Calculated properties

Na2Te in Fm-3m, #225 by r2SCAN+rVV10 -> V/N 32 Å3/atom [measured: volume = 32.42 Å³/atom (diffraction)]
Cs2HfO3 in Cmcm, #63 by HSE06 -> V/N 22 Å3/atom